DFT results

crystal; space group; case; method; remark; result; measured
La2Ir3Ga; R-3m; Ni substituting for Ir, 1 in 12; PET-OMat-S (machine-learned potential); -; substitution energy E_sub 0.57 eV; -
RuRh4; I4/m; -; PBEsol; -; "single-crystal elastic constant C33 495.6 GPa; single-crystal elastic constant C44 229.4 GPa; Poisson's ratio νH in the Hill approximation 0.246; isotropic aggregate VP 6.634 km/s; transverse elastic wave velocity in the polycrystal 3.852 km/s; Debye temperature ΘD from the average sound velocity 534.9 K"; Rh0.8Ru0.2 (alloy, Fm-3m): Debye temperature 454.7 K (calorimetric, adiabatic calorimetry at 1.4-4.2 K)
Ti3Pt2PdZnIn2; Amm2; neutral C interstitial, 27-atom cell, from the pure elements; MS1; doubtful: it includes the strain energy of another functional's geometry; defect formation enthalpy ΔHf 1.32 eV; -
TiAlCoCu2; Cmcm; -; r2SCAN; -; heat of formation -0.40 eV/atom; -